## monoclinic Ba2InF7 (P2_1/c, No. 14)
DFT-r2SCAN results
calculated band gap: 6.05 eV

## cubic PrTh3(111) surface (Pm-3m, No. 221)
DFT-r2SCAN results
work function: 3.58 eV

## rhombohedral Fe7CoRh6(11-20) surface (R-3, No. 148)
DFT-r2SCAN results
surface energy: 2.35 J/m²

## FeF3 (P63/mmc)
r²SCAN+U results
volume: 14.4 Å³ per atom
expt.: FeF3 (R-3c): volume 12.98 Å³/atom (diffraction)

## cubic Ba4Be4Si19(411) surface (I-43m, No. 217)
DFT-r2SCAN results
remark: may be polar
surface energy: 1.22 J/m²

## tetragonal Li8TiP4 (P4_2mc, No. 105)
DD-RSH-CAM results
calculated band gap: 1.94 eV

## rhombohedral YMgScZrO6 (R3, No. 146)
DFT-r2SCAN results
bulk modulus: 162 GPa

## hexagonal VMn3Al2C2 (P6_3/mmc, No. 194)
DFT-PBEsol results
bulk modulus: 182 GPa

## tetragonal Ag2MgSiSe4 (I-4, No. 82)
HSEsol results
net magnetic moment: 0.00 μB per atom

## BeMoN2 (R3m)
DFT-r2SCAN results
shear modulus: 187 GPa
Young's modulus: 462 GPa

## hexagonal Nb3Mn3GaGe2 (P-62m, No. 189)
DFT (LDA) results
shear modulus: 92 GPa
Young's modulus: 240 GPa

## orthorhombic CaMgC (Pnma, No. 62)
a learned potential, on a structure that the potential relaxed and DFT didn't results
volume by a learned potential, on a structure that it relaxed and DFT didn't: 15.44 Å³ per atom
formation energy by a learned potential, on a structure that it relaxed and DFT didn't: 0.200 eV per atom
energy above rivals by a learned potential, on a structure that it relaxed and DFT didn't: 372 meV per atom